Formula, Space group, Case, Functional, Remark, Result, measured
InGeTe3, P-31m, -, r2SCAN+rVV10, -, crystal density 5.94 g/cc; energy above the lowest-energy combination of other phases -25 meV per atom; atomisation energy per atom 3.11 eV per atom, -
Ba4Nb2O9, P63/m, -, HSE06, -, calculated band gap 5.16 eV, -
Co3Fe, Pm-3m, -, r2SCAN, -, E_form -0.01 eV per atom, -
CdMg2SeS2, Cmc21, -, DD-RSH-CAM with spin-orbit coupling, -, "calculated DD-RSH-CAM direct–fundamental gap difference E_g,dir − E_g 0.00 eV", -
BaGa2H2, P-3m1, -, r2SCAN, -, net spin moment 0.00 Bohr magnetons per atom, -
Sn4Al2O11, P-1, "temperature: 300, mass of: Sn, mass: 28.1", "Boltzmann equation in r2SCAN+rVV10, with Sn's mass set to 28.1", -, "average lattice thermal conductivity at room temperature (BTE, r2SCAN) with the atomic mass of one element changed 20.72 W/m-K; largest principal value of the r2SCAN BTE lattice thermal conductivity tensor at room temperature with the mass of one element artificially altered 24.93 W/m-K; smallest principal component of the lattice thermal conductivity tensor at room temperature from the Boltzmann transport equation with r²SCAN and a modified mass for one element 17.34 W/m-K; lattice thermal conductivity anisotropy κ_max/κ_min at room temperature with one element's mass changed (BTE, r2SCAN) 1.44; isotopically pure average lattice thermal conductivity at room temperature (r2SCAN, BTE, one element's mass changed) 20.85 W/m-K; mean phonon Γ/ω at room temperature (r2SCAN BTE, atomic mass of one species altered) 0.80 %", -
InBi3S6, R3m, -, Boltzmann equation in r2SCAN+rVV10, -, "proportion of κ_L due to wave-like phonon tunnelling at room temperature (Boltzmann equation, r2SCAN) 17.69 %; mean relative phonon linewidth at room temperature (BTE, r2SCAN) 5.91 %; directionally averaged lattice thermal conductivity κ_L at room temperature from the r2SCAN phonon BTE 1.45 W/m-K", -
orthorhombic Ta3N5, -, (023) slab, r2SCAN, -, surface formation energy 1.29 J/m2, -
Zn4OSe3, P-43m, -, "full matrix elements in PBEsol, on HSE06's bands", -, electron mobility μ_e (full matrix elements) 1000 cm²/Vs, -
defect chalcopyrite Ga2ZnTe4, I-4, -, "r2SCAN+rVV10, harmonic", -, single-axis r.m.s. atomic displacement √⟨u²⟩ of Te at T = 298 K (r2SCAN with van der Waals correction) 0.1082 Å, -
TiCeGe3, P63/mmc, -, r2SCAN, the magnetic order is undecided, net spin moment 0.00 Bohr magnetons per atom, "saturation moment per atom 0.344 μB (hexagonal perovskite BaNiO3-type, 2 K, magnetization)"
orthorhombic SrSnO3, Pnma, -, r2SCAN, -, E_form -2.48 eV per atom, -
GaHg2AgSe2S2, Cm, -, HSE06, -, calculated band gap 0.69 eV, -
chalcopyrite GaCuTe2, -, -, HSE06, -, "300 K lattice thermal conductivity (LTC) along a from the Peierls–Boltzmann equation using HSE06 9.78 W/m-K; HSE06 phonon thermal conductivity in the b direction at room temperature from Boltzmann transport theory 9.78 W/m-K; κ_L,c (300 K, BTE, HSE06) 10.24 W/m-K; phonon mean free path at 50% cumulative lattice thermal conductivity at room temperature (BTE, HSE06) 159.7 nm; isotropic average of κ_l at room temperature in the absence of isotopic disorder (HSE06 Boltzmann transport calculation) 10.11 W/m-K; relative contribution of four-phonon processes to the scattering of heat-carrying modes at room temperature, from the Boltzmann transport equation with HSE06 15.1 %", "thermal conductivity 6.7 W/(m K) (300 K, less the electrons' part, lattice part), thermal conductivity 5.5 W/(m K) (polycrystal, 97% dense, 300 K, absolute steady-state method)"
SnHg2Se4, I-4, -, "HSE06 with spin-orbit coupling where it matters, at 300 K", -, electron density-of-states effective mass (HSE06) 0.10 m₀, -
Ta3LaSr2O11, Immm, -, HSE06, -, calculated band gap 4.58 eV, -
HgAg2SiTe3Se, P1, -, r2SCAN+rVV10, -, net spin moment 0.00 Bohr magnetons per atom, -
Cu2FeSiS4, Pmn21, -, time-dependent r2SCAN, -, TDDFT principal electron energy-loss peak position 20.1 eV, -
RuInCa2O6, C2/m, -, HSE06, -, calculated direct band gap 2.56 eV; calculated electronic band gap E_g with SOC included 2.41 eV, -
olivine MnLiPO4, -, -, r2SCAN+U, -, maximum atomic magnetic moment μ_max 4.24 μ_B; magnetization 0.00 T; energy by which FM order is favored over the best competing order -13 meV per magnetic atom, ordered moment 4.29 μB (for Mn)
Heusler AlHfNi2, Fm-3m, -, r2SCAN, -, "√⟨v_F²⟩ 4.25 10⁵ m/s; plasma frequency along the a axis 4.79 eV; ω_p,b 4.79 eV; ħω_p,c 4.79 eV", -
W2As3, C2/m, -, r2SCAN, -, median-to-maximum ratio of the plasma frequencies along the three principal axes 0.87; solar absorptance of a flat surface 52 %; visible light transmittance of a film 200 nm thick 0.00 %; −Re(ε)/Im(ε) at a wavelength of 555 nm 0.00; 555 nm reflectivity 44 %; difference in %R between polarizations (λ = 555 nm) 5 points, -
ZnMgS2, Pna21, -, r2SCAN, -, calculated band gap 3.49 eV, -
Hf4CN, P-3m1, -, r2SCAN, -, crystal density 12.83 g/cc; energy above the lowest-energy combination of other phases 53 meV per atom; atomisation energy per atom 7.34 eV per atom; electronic density of states at the Fermi level N(E_F) 0.71 per eV per atom, -
Ir5Mn, P2/m, -, r2SCAN, -, median-to-maximum ratio of the plasma frequencies along the three principal axes 0.92; solar absorptance of a flat surface 24 %; visible light transmittance of a film 10 nm thick 10 %; −Re(ε)/Im(ε) at a wavelength of 633 nm 0.51; 633 nm reflectivity 73 %; difference in %R between polarizations (λ = 633 nm) 2 points, -
BiRhTe, P213, "temperature: 600, carriers: electrons, doping: 19", r2SCAN, -, calculated electronic band gap E_g with SOC included 0.17 eV, -
V5Cr, Cmmm, -, "r2SCAN, for the best-conducting or the mean polarisation", above a zero of ε1 at 1.64 eV that is too damped to count, lowest plasmon energy for the most conductive or the average polarisation 10.51 eV, -
Hf2MoCr3, R-3m, -, r2SCAN+rVV10, -, calculated band gap 0.00 eV, -
H-LaBO3, P21/m, -, HSE06, -, calculated band gap 6.26 eV, -
Sc2SbS, Pnma, (111) slab, r2SCAN+rVV10, -, electron work function 2.98 eV, -
SnAlAgSe4, I-4, -, perturbation theory (r2SCAN), -, ion-clamped dielectric constant passed to AMSET 6.9, -
chalcopyrite CdSnP2, I-42d, -, r2SCAN, -, crystal density 4.77 g/cc; energy above the lowest-energy combination of other phases -26 meV per atom; atomisation energy per atom 2.95 eV per atom, "density 4.853 g/cm³ (chalcopyrite, X-ray)"